* Ag4Ge2S4TeSe (space group Cm), (001) biaxial strain, ε = +2%: r²SCAN maximum first-shell Ag–neighbour separation r_max 2.832 angstrom, strain component in the direction normal to (001) -1.869 %
* Mg3HgSe2Te2 (space group Amm2): HSE energy at which optical absorption first reaches 10 per micrometre 2.941 eV, reflectivity R(λ = 589 nm) 20.23 %, RI at 589 nm 2.615, extinction coefficient κ (λ = 589 nm) 0.211, RI at 193 nm 2.256, extinction coefficient κ (λ = 193 nm) 1.804
* TaSi2C3 (space group P3m1): r2SCAN+rVV10 mass per unit volume 6.902 g cm⁻³, mean nearest-neighbour distance 1.843 angstrom, lattice constant a 2.819 angstrom, lattice parameter c 9.546 angstrom, average distance from the Ta site to its 7 nearest neighbors 2.731 angstrom
* Sn6SiO8 (space group F-43m): SevenNet-0 (machine-learned potential) formation energy -1.62 eV atom⁻¹
* C9H4Cl3IO (space group P-1), at p = 1.5 GPa: r2SCAN+D3(BJ) (remark: doubtful) electron band mass 2.34 m0
* AuGa (space group P2_1/m), cell parameters taken from AuAl: GGA-PBEsol computed energy band gap 0.00 eV; vs expt.: unstrained AuGa (B31): band gap 0 eV (a metal, no gap)
* Ni3Cu3Ga2 (space group Pmmm): GGA-PBEsol formation energy -0.26 eV atom⁻¹
* CdZn5SSe5 (space group P3m1), [11-20] axis strained uniaxially by -0.8%: r2SCAN0 computed energy band gap 3.29 eV
* PbSi6CGe6 (space group Cm): mBJ computed energy band gap 0.00 eV
* UFe2Ge2 (space group I4/mmm): PET-OMat-S (machine-learned potential) atomic volume 15.7 Å^3/atom
* WRu2Ni3Al4 (space group P4mm): GGA-PBEsol atomic volume 12.6 Å^3/atom
* Ni6AlTe2 (space group I4mm): vdW-DF (remark: doubtful: the average over energy may be far from the value at the Fermi level itself, and can even change the other way) electronic density of states near the Fermi level (within about 0.2 eV) 0.616 states/eV per atom
* Cd2GeSe4 (space group Ama2): PET-OMAD-S (machine-learned potential) GH 9.42 GPa, isotropic Young's modulus in the Voigt–Reuss–Hill (VRH) scheme 25.81 GPa, highest phonon frequency at q = 0 for the cell used in the calculation 270.7 cm⁻¹, ΔE relative to the I-4 configuration 95.18 meV per atom, polycrystalline Poisson's ratio ν (Hill average) 0.370, polycrystalline P-wave velocity 2.903 km s⁻¹
* Hf8NiGe3 (space group P422), +4.5% [100]/[001] shear strain: GGA-PBEsol electronic density of states near the Fermi level (within about 0.4 eV) 0.795 states/eV per atom, strain energy Es 9.277 meV per atom, shear stress σs 3.677 GPa
* Fe4Pt6CoNi (space group P4/mmm), at p = 6 GPa: HSE net magnetization 1.52 μB/atom
* Ta3MoO8 (space group I4/mmm): HISS maximum spin magnetic moment on a single atom 1.535 Bohr magnetons
* Li3ClI2 (space group Imm2): evGW@r2SCAN computed minimum direct band gap 7.294 eV
* BI3 (space group P63/m), at 8 GPa: PET-OMat-S+D3(BJ) (machine-learned potential) atomic volume 26.5 Å^3/atom; vs expt.: BI3 (P63/m) at ambient pressure: volume 38.96 Å³/atom (diffraction)
* KMnCl3 (space group Pm-3m), -1% biaxial strain in the (111) plane: r²SCAN net magnetization 0.00 μB/atom
* Pb2HfTiO6 (space group P4/mmm): WC computed minimum direct band gap 1.631 eV
* Sr2AuSb (space group Fm-3m): GGA-PBEsol atomic volume 29.2 Å^3/atom
* Sn6CuTe2 (space group P-62m): r²SCAN mass per unit volume 6.917 g cm⁻³, mean nearest-neighbour distance 2.970 angstrom, lattice constant a 8.316 angstrom, lattice parameter c 4.133 angstrom, average distance from the Sn site to its first coordination shell 3.389 angstrom
* Fe3Ir2Ni5 (space group P3m1), cell parameters taken from Fe3Co2Ni5: r²SCAN net magnetization 1.17 μB/atom
* KNa2AgO2 (space group I4/mmm): GGA-PBEsol atomic volume 17.3 Å^3/atom